crystal	space group	system	measured	functional	calculated minimum direct energy gap [eV]
zinc-blende boron phosphide	F-43m	under an applied pressure of 5 GPa	BP (F-43m): smallest direct gap 4.25 eV (film, photo- and electroreflectance)	DFT (PBEsol)	3.424